MS1 gives Au8Sn (I4/mmm) a density of states within about 0.4 eV of the Fermi level of 0.331 states/eV per atom.
vdW-DF3-opt1 predicts that W_Hf in HfTi4C5 (R-3m) (substitution level 1/4) (remark: doubtful: it includes the strain energy of another functional's geometry) has a substitution energy of 1.15 eV.
DFT-LDA predicts that Sn_Ta^0 (6-fold site) in Ta4B3Sn (P6_3/mmc) (calculated in a cell of 48 atoms) has a density of states within about 0.4 eV of the Fermi level of 0.289 states/eV per atom.
r²SCAN gives a neutral Te vacancy (site 1 of 4) in a sheet of ReTe2 (36-atom cell, Te-rich) a defect formation energy of 2.99 eV.
DFT-LDA gives V_Zn^0 in Mg3ZnO4 (P-43m) (calculated in a cell of 32 atoms) a net spin moment of the cell of 2 μB and a largest spin moment on one atom of 0.374 μB.
HISS predicts that In3Sn (111) (Pm-3m) (slab thickness = 13.6 Å) has a calculated band gap of 0.00 eV. Experiment gives bulk In3Sn (I4/mmm) a band gap of 0 eV (a metal, no gap).
HSE gives InGa5Al2N8 (P-4m2) a calculated widest gap near the Fermi level of 3.083 eV and a calculated gap between filled and empty levels of 3.083 eV.
r²SCAN gives Cs2OsCl5Br (100) (I4mm) (slab thickness = 7.3 Å) an ionization potential of 5.41 eV.
sX-LDA predicts that rock salt lithium iodide (110) (slab thickness = 10.5 Å) (remark: doubtful: it includes the strain energy of another functional's geometry) has a surface energy of 0.27 J/m².
GGA-PBEsol predicts that Hf2ZrTi7Zn10 (I4mm) has a bulk modulus of 126 GPa.
vdW-DF3-opt1 predicts that SrMgZn2F8 (Cmmm) has a calculated smallest direct gap of 4.731 eV.
r²SCAN gives V_Se^0 (site 1 of 3) in CaSn4Se5 (Immm) (calculated in a cell of 30 atoms) a mean outward shift of the defect site's first shell of neighbours of -0.095 Å and a largest shift of a host atom of 0.205 Å.
r²SCAN gives Ge_As in InGa4P3As2 (I-4m2) (substitution level 1/6) a substitution energy of 1.39 eV.
HSE predicts that lithium indium selenide (R-3m) has a calculated smallest direct gap of 1.862 eV. As measured, LiInSe2 (orthorhombic, Pna21) has a band gap of 2.86 eV (direct).
HSE predicts that InBiO2 (P6_3/mmc) has a calculated band gap of 0.00 eV.
r2SCAN+D3(BJ) predicts that Sb_W (site 1 of 2) in SnW2MoS8 (Pmm2) (substitution level 1/4) has a substitution energy of 3.91 eV.
rVV10 predicts that a sheet of FeNb2S6 (C2/m) (2 layers) has a net moment of 0.23 μB per atom.
DFT-LDA gives a sheet of NiCl2 (P63mc) (2 layers) a calculated band gap of 0.72 eV. Experimentally, bulk NiCl2 (phase not stated) has a band gap of 4.7 eV (charge-transfer gap).
rev-vdW-DF2 gives WMoSe4 (R3m) a calculated widest gap near the Fermi level of 0.925 eV and a calculated gap between filled and empty levels of 0.925 eV. In the lab, Mo0.5W0.5Se2 (monolayer, P63/mmc) shows an optical gap of 1.65 eV (monolayer, 12 K, photoluminescence).
GGA-PBEsol predicts that MgSc5Se6 (010) (C2/m) (slab thickness = 11.5 Å) has a surface energy of 0.92 J/m².
HSE predicts that TaMnRuGa (110) (F-43m) (slab thickness = 6.4 Å) has a density of states within about 0.2 eV of the Fermi level of 0.286 states/eV per atom, a spin polarisation near the Fermi level of -11.17 % and a largest spin moment on one atom of 4.047 μB.
HSE predicts that BaHgSnS4 (Ama2) has a calculated widest gap near the Fermi level of 2.930 eV and a calculated gap between filled and empty levels of 2.930 eV. When BaHgSnS4 (Ama2) is measured, the band gap is 2.77 eV (powder).
PBE0-1/3 predicts that Si_Te^0 in Na2SiTeO6 (R3) (calculated in a cell of 40 atoms) has a calculated widest gap near the Fermi level of 4.716 eV, a calculated gap between filled and empty levels of 4.716 eV, a net spin moment of the cell of 2 μB and a largest spin moment on one atom of 0.502 μB.
r²SCAN predicts that Nb3V2N5 (Cm) has a volume of 10.0 Å³ per atom.
r²SCAN gives He_i^0 in HfAuAl (P31m) (calculated in a cell of 27 atoms) a density of states within about 0.4 eV of the Fermi level of 0.362 states/eV per atom.
SevenNet-0 (machine-learned potential) predicts that CaAg2Ga2 (P4/nmm) has a lowest optical phonon at the zone centre (negative if imaginary) of 27.47 cm⁻¹.
TM predicts that Sc substituting for Ge in alpha-cristobalite GeO2 (P41212) (1 in 8) has a net spin moment of the cell of 1 μB and a largest spin moment on one atom of 0.382 μB.
SevenNet-0+D3(BJ) (machine-learned potential) gives the (110) surface of Ba3ZnN2O (P4/mmm) (11.5 Å film) a surface energy of 0.43 J/m².
HSE predicts that Fe_In in InSiTe3 (P-31m) (substitution level 1/6) has a calculated widest gap near the Fermi level of 0.914 eV, a calculated gap between filled and empty levels of 0.914 eV, a net spin moment of the cell of 5 μB and a largest spin moment on one atom of 3.770 μB.
PET-OMAD-S+D3(BJ) (machine-learned potential) gives In7GaSe5S3 (P3m1) a bulk modulus of 37 GPa.
MS-B86bl predicts that a thin (10-10)-oriented layer of SrPtZn (around 12 Å in thickness, indices relative to the ordered structure's axes) has a density of states within about 0.2 eV of the Fermi level of 0.295 states/eV per atom.
optB86b-vdW predicts that Ti substituting for Zr (site 3 of 3) in Zr5Ru (P4/mmm) (1 in 20) has a density of states within about 0.4 eV of the Fermi level of 1.178 states/eV per atom.